Calculated properties

formula & space group & case & measured & functional & remark & result \\
\hline
cubic C & Fd$\bar{3}$m & - & band gap = 5.5 eV (diamond, bulk) & PBE0 & - & calculated E$_{g}$ 6.0 eV \\
zinc blende GaP & - & - & volume = 20.24 Å³/atom (diffraction) & DFT-LDA & - & mean atomic volume 20 Å³/atom \\
hexagonal Na$_{6}$CTe & P$\bar{6}$m2 & - & - & GGA-PBEsol & - & mean atomic volume 25 Å³/atom \\
rhombohedral Cd$_{2}$GeSiO$_{6}$ & R3 & +1.6% uniaxial deformation along [0001] & - & r²SCAN & - & ε(0) 13 \\
trigonal ordered In$_{0.5}$Sc$_{0.5}$N & P3m1 & - & - & GGA-PBE & - & electron band mass 0.20 m₀ \\
HfZr2NbO8 & R-3m & at 7.5 GPa & - & GGA-PBEsol & - & unit-cell edge length a 3.524 Å; c-axis length 34.48 Å; theoretical density 7.815 g/cm³; average distance from each atom to its closest neighbor 2.143 Å; shortest Hf–neighbor distance in the first coordination shell 2.154 Å; longest center-to-vertex distance in the Hf coordination polyhedron 2.156 Å \\
orthorhombic TaWMo$_{2}$Si$_{8}$ & Cmm2 & under 3 GPa & - & SevenNet-l3i5 (machine-learned potential) & - & mean atomic volume 14 Å³/atom \\
tetragonal CoRuAl$_{2}$ & P4/mmm & - & - & GGA-PBEsol & - & mean atomic volume 12 Å³/atom \\
rhombohedral VAlO$_{3}$ & R$\bar{3}$ & (0001) in-plane biaxial strain of -3% & - & GGA-PBE & - & calculated E$_{g}$ 0.0 eV \\
As$_{2}$S$_{3}$ & - & nanosheet, uniaxial ΔL/L$_{0}$ = -2% along the in-plane direction orthogonal to a shortest lattice vector & - & PBEsol+D3 & - & strain energy 1.818 meV atom⁻¹; 2D uniaxial stress σ (positive in tension) -0.603 N/m \\
cubic BN & F$\bar{4}$3m & +3% uniaxial deformation along [111] & - & CHGNet 0.3.0 (machine-learned potential) & - & lowest optical phonon frequency at Γ (imaginary shown as negative) 723.7 cm^-1 \\
cubic ordered In$_{0.75}$Ga$_{0.25}$Sb & P$\bar{4}$3m & - & - & PET-OMAD-S (machine-learned potential) & - & shear modulus (VRH average) 21.32 GPa; Young's modulus (Voigt–Reuss–Hill average) 54.76 GPa; elastic stiffness c11 60.98 GPa; elastic stiffness c12 32.98 GPa; elastic stiffness c44 28.26 GPa; polycrystalline Poisson's ratio ν (Hill average) 0.284 \\
tetragonal SiC$_{3}$ & P$\bar{4}$m2 & - & - & SCAN & - & calculated direct band gap 2.271 eV \\
cubic CdSn$_{3}$Te$_{4}$ & Pm$\bar{3}$m & - & - & GGA-PBE & - & mean atomic volume 32 Å³/atom \\
B1 KF & - & - & density = 2.53 g/cm³ (halite type, X-ray density), a = 5.344 Å (NaCl structure, 298 K) & GGA-PBEsol & - & theoretical density 2.594 g/cm³; average distance from each atom to its closest neighbor 2.649 Å; unit-cell edge length a 5.299 Å; average distance from the K site to its 6 nearest neighbors 2.649 Å \\
monoclinic YSc$_{4}$InN$_{6}$ & Cm & under biaxial strain of +2% in the (100) plane, other dimensions fixed & - & PET-OMAD-S (machine-learned potential) & - & strain energy 12.39 meV atom⁻¹; average in-plane stress (σ$_{xx}$ + σ$_{yy}$)/2 (tensile > 0) 7.907 GPa \\
orthorhombic Al$_{2}$SiO$_{5}$ & Cmcm & - & Al2SiO5 (Pnma): band gap = 9.1 eV (single crystal, XPS valence edge plus core-level electron energy loss onset) & r²SCAN & - & calculated direct band gap 6.590 eV \\
CuSc & Cmcm & - & CuSc (Pm-3m): volume = 17.26 Å³/atom (diffraction) & GGA-PBEsol & - & mean atomic volume 17 Å³/atom \\
hexagonal TaSiC$_{2}$ & P6$_{3}$mc & - & - & PET-MAD-S 1.6 (machine-learned potential) & - & lowest optical phonon frequency at Γ (imaginary shown as negative) 72.49 cm^-1 \\
trigonal PdNiGe & P3m1 & (0001) in-plane biaxial strain of -1.6% & - & MACE-MPA-0 (machine-learned potential) & - & mean atomic volume 14 Å³/atom \\
tetragonal AgBiNb$_{2}$O$_{7}$ & I$\bar{4}$m2 & under 2.5 GPa & - & GGA-PBE & - & calculated E$_{g}$ 1.3 eV \\
cubic CaB$_{6}$ & Pm$\bar{3}$m & - & volume = 10.21 Å³/atom (diffraction) & DFT-LDA & - & mean atomic volume 10 Å³/atom \\
Lu4PtCd & F-43m & - & - & SevenNet-0 (machine-learned potential) & - & mean atomic volume 25 Å³/atom \\
orthorhombic GeTaCSn & Pmm2 & - & - & r2SCAN+rVV10 & - & calculated E$_{g}$ 0.0 eV \\
orthorhombic NaLiFe$_{2}$F$_{6}$ & Amm2 & ferromagnetic configuration & - & r²SCAN & - & calculated E$_{g}$ 0.0 eV \\
trigonal ordered GaP$_{0.5}$As$_{0.5}$ & P3m1 & - & - & GGA-PBEsol & - & shear modulus (VRH average) 47.32 GPa; Young's modulus (Voigt–Reuss–Hill average) 117.8 GPa; elastic stiffness c11 146.5 GPa; elastic stiffness c12 48.97 GPa; elastic stiffness c13 32.36 GPa \\
tetragonal CoRuSn$_{4}$ & P4/mmm & - & - & RPBE & - & mean atomic volume 22 Å³/atom \\
In5PAs4 & R3m & - & - & PBE+D4 & doubtful & elastic stiffness c44 22.65 GPa; polycrystalline Poisson's ratio ν (Hill average) 0.303; Vickers hardness predicted by an empirical model 3.835 GPa; longitudinal sound speed in the polycrystalline material 4.107 km/s; polycrystalline transverse sound velocity 2.182 km/s; Debye temperature Θ$_{D}$ from the average sound velocity 238.6 K \\
sinoite (Si$_{2}$N$_{2}$O) & - & (010) in-plane biaxial strain of -1.5% & - & GGA-PBE & - & electron band mass 0.46 m₀ \\
GeBiSbTe4 & R3m & under biaxial strain of -1% in the (0001) plane & - & MACE-MPA-0 (machine-learned potential) & - & strain energy 0.860 meV atom⁻¹; average in-plane stress (σ$_{xx}$ + σ$_{yy}$)/2 (tensile > 0) -0.441 GPa \\
Cu2HgSnS4 & I-4 & - & Cu2HgSnS4 (tetragonal, I-42m): density = 5.66 g/cm³ (calculated from X-ray cell) & GGA-PBE & - & theoretical density 5.424 g/cm³; average distance from each atom to its closest neighbor 2.372 Å; unit-cell edge length a 5.592 Å; c-axis length 11.25 Å; minimum distance from Hg to any other atom 2.591 Å \\
spinel MgGa$_{2}$O$_{4}$ & - & (001) in-plane biaxial strain of -2% & - & HSE06@PBE & - & calculated E$_{g}$ 5.0 eV \\